First-principles data

Within DD-RSH-CAM, HfS3 in Cmcm, no. 63 is found to have a theoretical electronic band gap of 1.97 eV. Experimentally, HfS3 (ZrSe3 type, P21/m) has an optical gap of 2.8 eV (optical absorption). Pb3Cd2S3Te2 in R3m, no. 160 (-1.5% [1-100] uniaxial strain) was studied in mBEEF, where its theoretical electronic band gap equals 0.71 eV. PbTiSe3 in Pm-3m, no. 221 was studied in TPSS, where its theoretical electronic band gap equals 0.00 eV. CsBrCl2 in P63/mmc, no. 194 (+2% (0001) biaxial strain) was studied in PBE0, where its theoretical electronic band gap equals 4.72 eV. Within r2SCAN, Fe2TeS6 in P42/mnm is found to have a theoretical electronic band gap of 0.00 eV. Within TPSS, Ti2SnSe6 in P-31m, no. 162 (under 2 GPa) is found to have a theoretical electronic band gap of 0.00 eV. Within WC, Nb4MnCrB4 in P4/m, no. 83 is found to have a theoretical electronic band gap of 0.00 eV. SrAg2IrF8 in P2/m, no. 10 (in the BaAg2IrF8 lattice) was studied in r2SCAN, where its theoretical electronic band gap equals 0.00 eV. Within HSE06, La5AgS8 in I-4, no. 82 (+1.6% (100) biaxial strain) is found to have a theoretical electronic band gap of 2.47 eV. MnPt2Al in Cmmm, no. 65 (+2% (010) biaxial strain) was studied in HSE06 (remark: not the ground state), where its theoretical electronic band gap equals 0.00 eV. AgPbSeF in P4/nmm, no. 129 (-1% (001) biaxial strain) was studied in r2SCAN, where its theoretical electronic band gap equals 1.55 eV. MgZnSn2Sb4 in I-4, no. 82 was studied in PBEsol (remark: doubtful: the gap is so narrow that the bands may be crossed or inverted), where its theoretical electronic band gap equals 0.04 eV. Within PBEsol, ordered GaP0.4As0.6 in I-4m2, no. 119 (in the In5P2As3 lattice) is found to have a theoretical electronic band gap of 0.00 eV. Experimentally, unstrained GaP0.4As0.6 (alloy, F-43m) has a band gap of 1.91 eV (300 K). HfNb4 in C2/m, no. 12 (in the TiNb4 lattice) was studied in LDA, where its theoretical electronic band gap equals 0.00 eV. WMoSSe2Te in P3m1 (-2% biaxial strain in the (0001) plane) was studied in r2SCAN+D3(BJ) (remark: doubtful: the gap is so narrow that the bands may be crossed or inverted), where its theoretical electronic band gap equals 0.02 eV. C6H5N3OS in P21 (at 2 GPa) was studied in vdW-DF-cx, where its theoretical electronic band gap equals 2.43 eV.